Calculated properties

GGA-PBEsol predicts that CsRbSrSe2O8 (No. 160) has a lowest optical phonon at the zone centre (negative if imaginary) of -57.55 cm⁻¹, a mean electronic relative permittivity of 2.903, a long-wavelength refractive index (mean over directions) of 1.704 and a birefringence (extraordinary less ordinary index) of -0.018.
GGA-PBEsol predicts that Ir2ZnGa (No. 139) has a density of states within about 0.4 eV of the Fermi level of 0.302 states/eV per atom.
r²SCAN predicts that Zr4CN3 (No. 166) (at a pressure of 9 GPa) has a change in volume of -3.267 %.
rVV10 predicts that KPN2 (Fd-3m) has an electron effective mass of 0.48 m_e.
HSE predicts that Ga5P3As2 (No. 44) (fixed In5P3As2 cell) has a calculated smallest direct gap of 0.214 eV. As measured, GaP0.6As0.4 (alloy, F-43m) has a smallest direct gap of 2.16 eV (polycrystal, 1e+17 carriers per cm³, 300 K, electroreflectance).
PET-OMat-S (machine-learned potential) gives Al4PAs3 (No. 38) an elastic Debye temperature of 410.0 K.
r²SCAN predicts that LuAgSSe (No. 166) has a lowest optical phonon at the zone centre (negative if imaginary) of 48.15 cm⁻¹.
revTPSS predicts that TiCrRu5Ir (No. 38) (remark: doubtful: it includes the strain energy of another functional's geometry) has a formation energy of -0.12 eV/atom.
HSE predicts that Ga3AlInBi3Sb2 (No. 1) has a calculated band gap of 0.00 eV.
GGA-PBEsol predicts that BeMg4S5 (I-4m2) has an electron effective mass of 0.47 m_e.
HSE gives MoC (No. 63) (remark: without LO-TO splitting) a highest zone-center phonon of 564 cm-1.
HSE gives AgNbO3 (P4mm) a volume of 12.5 Å³/atom. Experiment gives AgNbO3 (Pbcm) a volume of 12.15 Å³/atom (292 K, diffraction).
GGA-PBEsol gives Pb4SSe2Te (P4/mmm) (+0.5% biaxial strain in the (001) plane) an energy relative to the unstrained cell of 0.591 meV/atom and a mean in-plane stress, positive in tension of 0.638 GPa.
GGA-PBEsol gives GeSn (No. 51) (remark: without LO-TO splitting) a highest zone-center phonon of 231 cm-1.
HSE03 predicts that Cd2Mg2SeTe3 (P3m1) has a calculated band gap of 1.86 eV.
GGA-PBEsol gives BiAuTe2 (No. 166) a lowest optical phonon at the zone centre (negative if imaginary) of 28.75 cm⁻¹.
r2SCAN+D3(BJ) gives LuNbO4 (No. 125) a mean electronic relative permittivity of 4.753, a long-wavelength refractive index (mean over directions) of 2.180 and a birefringence (extraordinary less ordinary index) of 0.061.
r²SCAN gives In2Al3As3Sb2 (Imm2) a volume of 27.5 Å³/atom.
GGA-PBEsol predicts that In2TeSe (No. 99) has an elastic constant C13 of 31.43 GPa, an elastic constant C33 of 40.27 GPa, an elastic constant C44 of 9.82 GPa, a Drude plasma energy (mean over directions) of 5.997 eV, a Drude plasma energy (in the basal plane) of 6.391 eV and a Drude plasma energy (along c) of 5.121 eV.
Stillinger-Weber (force field) predicts that Cd3Zn2Se2Te3 (No. 44) ((010) biaxial strain, ε = -2%) has an energy relative to the unstrained cell of 6.361 meV/atom and a mean in-plane stress, positive in tension of -1.777 GPa.
GGA-PBEsol gives Mg2Be3STe4 (R3m) an elastic Debye temperature of 242.2 K.
SevenNet-l3i5 (machine-learned potential) gives Ca2PtN2 (No. 139) an elastic constant C44 of 30.98 GPa, a Poisson's ratio (Hill average) of 0.259, a longitudinal speed of sound in a polycrystal of 4.381 km/s, a transverse speed of sound in a polycrystal of 2.499 km/s and an elastic Debye temperature of 324.2 K.
LDA predicts that Cs2Ag2TiTe4 (No. 21) has an electron effective mass of 0.76 m_e.
OFR2 predicts that Ti2VBi (No. 123) has a density of states within about 0.4 eV of the Fermi level of 0.915 states/eV per atom.